{"formula": "Zn3TeS2", "sg": "Cmc21", "xc": "a fit to the RPA's screening (on r2SCAN's bands)", "inverse screening radius [Å⁻¹]": 1.25}
{"formula": "VO", "sg": "P6₃/mmc, hexagonal", "xc": "DFT (r2SCAN)", "G-modulus [GPa]": 104, "Young's modulus of elasticity [GPa]": 264}
{"formula": "(NH4)6Zn6RhF21", "sg": "R-3", "xc": "DFT (r2SCAN)", "electronic dielectric permittivity εel (r2SCAN meta-GGA)": 2.53}
{"formula": "C14 Laves phase Au₂K", "experiment": "volume 22.34 Å³/atom (diffraction)", "xc": "DFT (r2SCAN)", "volume per atom [Å3/atom]": 22.8}
{"formula": "ZnSc₃N(110) surface", "sg": "Pm3̄m, cubic", "xc": "DFT (PBEsol)", "work function [eV]": 2.68}
{"formula": "rhombohedral Al₈Mn₅", "xc": "DFT (r2SCAN)", "bulk modulus K [GPa]": 93}
{"formula": "PdFe₂MgO₆", "sg": "Pna2₁, orthorhombic", "xc": "r2SCAN+U", "density [g/cm3]": 5.09, "formation energy with respect to competing phases [meV atom⁻¹]": 40}
{"formula": "Sc2Au3Ga5", "sg": "Cmc21", "xc": "DFT (r2SCAN)", "G-modulus [GPa]": 41, "Young's modulus of elasticity [GPa]": 110}
{"formula": "CuNi₃Ge₆", "sg": "I4/mmm, tetragonal", "xc": "DFT (r2SCAN)", "volume per atom [Å3/atom]": 14.7}
{"formula": "VPbBO₄", "sg": "Pnma, orthorhombic", "case": "temperature: 300", "xc": "Boltzmann equation in PET-OMat, on a structure that the potential relaxed and DFT didn't", "relative coherence contribution to the lattice thermal conductivity at room temperature (BTE, machine-learned potential) [%]": 8.03, "four-phonon scattering fraction for heat-carrying phonons at room temperature (BTE, MLIP) [%]": 5.9, "MFP below which phonons contribute 50% of κ_lat at room temperature (ML potential, BTE) [nm]": 40.7, "aa component of the lattice thermal conductivity tensor at room temperature (phonon Boltzmann equation, ML interatomic potential) [W/mK]": 2.75, "lattice thermal conductivity along the b axis at room temperature from the Boltzmann transport equation with a machine-learning potential [W/mK]": 3.78, "phonon thermal conductivity along the c axis at room temperature from the BTE with an ML potential [W/mK]": 3.59}
{"formula": "Sn₂La₂O₇", "sg": "Fd3̄m, cubic", "xc": "DFT (r2SCAN)", "density [g/cm3]": 6.75, "formation energy with respect to competing phases [meV atom⁻¹]": -120, "cohesive energy per atom [eV atom⁻¹]": 5.93}
{"formula": "SrIn2S4", "sg": "Fddd", "xc": "hybrid DFT (HSE06)", "net spin moment [μB per atom]": 0.00}